{"formula": "LiCuClBr", "sg": "P3m1", "case": "(11-20) surface plane, 9.7 Å slab", "xc": "hybrid DFT (HSE06)", "calculated VBM–CBM gap [eV]": 3.9}
{"formula": "PdPtSe4O10", "sg": "P-1", "xc": "rVV10", "average electron effective mass [m₀]": 2.15}
{"formula": "dhcp Co", "sg": "P63/mmc", "case": "(0001) surface, 4.0 Å film", "xc": "DFT (r2SCAN)", "DOS near E_F (about ±0.2 eV) [states/eV per atom]": 0.614, "spin polarization P close to the Fermi level [%]": -59.87, "highest spin magnetic moment among all atomic sites [Bohr magnetons]": 1.869}
{"formula": "SnSiO4", "sg": "C2", "xc": "r²SCAN+rVV10", "remark": "doubtful: it includes the strain energy of another functional's geometry", "formation energy from the elements [eV per atom]": -2.2}
{"formula": "Ca2Au2Pb", "sg": "P4/mbm", "case": "As substituting for Pb, 1 in 6", "xc": "DFT (PBEsol)", "DOS near E_F (about ±0.4 eV) [states/eV per atom]": 0.406}
{"formula": "alpha-CsPbI3", "xc": "BLYP+D3", "average volume per atom [Å³/atom]": 51, "lab value": "CsPbI3 (Pnma): volume 44.39 Å³/atom (293 K, diffraction)"}
{"formula": "In2O3", "case": "(0001)-cut slab, around 10 angstroms thick, outermost indium swapped out for scandium", "xc": "DFT (PBEsol)", "electron affinity (EA) [eV]": 4.7}
{"formula": "FeB", "sg": "Cmcm", "case": "(001) surface plane, 5.9 Å slab", "xc": "DFT (PBE)", "total magnetic moment per atom [μB/atom]": 0.7}